r²SCAN predicts that Hf2ZrSiO8 (space group C222) has a volume of 13 Å³/atom.
PBE+D3(BJ) gives Hf3SnS3Se5 (space group P3m1) a volume of 24 Å³/atom.
When Se (P3121) at ambient pressure is measured, the volume is 27.26 Å³/atom (diffraction). r2SCAN+D3(BJ) gives t-Se (at 1.5 GPa) a volume of 25 Å³/atom.
Experimentally, Sr2CaWO6 (P21/c) at ambient pressure has a volume of 13.84 Å³/atom (293 K, diffraction). PET-MAD-S 1.6+D3(BJ) (machine-learned potential) predicts that cubic Sr2CaWO6 (at 2 GPa) has a volume of 14 Å³/atom.
PBE gives CsYO2 (space group P4mm) (remark: doubtful: it relaxed to a cell whose proportions differ from the given one's by over 8%) a volume of 24 Å³/atom.
PBE predicts that In3B3P4As2 (space group Cm) has a volume of 19 Å³/atom.
As measured, KYF4 (P32) has a volume of 16.39 Å³/atom (293 K, diffraction). PET-MAD-S 1.6 (machine-learned potential) predicts that KYF4 (space group R-3m) has a volume of 16 Å³/atom.
PBE predicts that Al4HfZrC5 (space group R3m) (+0.8% biaxial strain in the (0001) plane) has a volume of 12 Å³/atom.